DFT results

When Au2GeSb [R-3m] is calculated with DFT (LDA), the density of states N(E) averaged over approximately EF ± 0.2 eV is 0.422 states/eV per atom and the avg. Fermi velocity vF is 10.27 10⁵ m/s.

When Hf2PdCu [P4/mmm] is calculated with DFT-PBEsol, the formation energy per atom is -0.37 eV atom⁻¹.

When neutral Mn_{Pt} in MnPtNi2 [P4/mmm] (32-atom cell) is calculated with PBEsol+DMFT, the largest persistent d-electron local moment in the paramagnet is 3.666 μ_B and the maximum instantaneous local moment of a d shell is 3.809 μ_B.

When neutral V_{Hf} (next to 3 S and 3 Se) in a sheet of ordered HfS1.5Se0.5 (36-atom cell) is calculated with DFT (r2SCAN) (remark: doubtful: the moment doesn't fit the electron count, so bands are partly filled on this k-mesh), the net spin magnetization integrated over the cell is 1.499 μ_B and the maximum local spin moment is 0.606 μ_B.

We ran TM on Zn2AlNO2 [Cmc21] (remark: doubtful: it includes the strain energy of another functional's geometry) and found that its formation energy per atom is -1.50 eV atom⁻¹.

We ran r2SCAN-L on SrPtIn [Pnma] and found that its density of states N(E) averaged over approximately EF ± 0.4 eV is 0.520 states/eV per atom.

We ran HISS on BaMgAu2Zn2 (10-10) [P-3m1] (11.7 Å film) and found that its workfunction is 3.93 eV.

When Ga_{In} (site 3 of 4) in ordered In0.5Al0.5P0.875As0.125 [Pm] (1 in 8) is calculated with hybrid DFT (HSE06) (remark: doubtful: it includes the strain energy of another functional's geometry), the energy of substitution is -0.35 eV.

We ran hybrid DFT (HSE06) on a neutral C interstitial in Hf4GeC2S [P-6m2] (32-atom cell) and found that its density of states N(E) averaged over approximately EF ± 0.4 eV is 0.211 states/eV per atom.

Measurements on MnPtSn (F-43m) find an ordered moment of 3.52 μB (cubic half-Heusler, for Mn, 2 K, powder neutron diffraction). When half-Heusler MnPtSn [F-43m] is calculated with r2SCAN+rVV10, the density of states N(E) averaged over approximately EF ± 0.4 eV is 0.521 states/eV per atom, the near-EF spin polarization is -18.33 % and the maximum local spin moment is 4.162 μ_B.

When neutral Ti_{i} in MgTi4O8 [I-4m2] (26-atom cell) is calculated with vdW-DF2 (remark: doubtful: the average over energy may be far from the value at the Fermi level itself, and can even change the other way), the density of states N(E) averaged over approximately EF ± 0.4 eV is 0.436 states/eV per atom.

We ran rev-vdW-DF2 on ordered Ba0.5Ca1.5Ge (110) [Pmc21] (13.0 Å film) and found that its VBM depth below vacuum is 2.63 eV.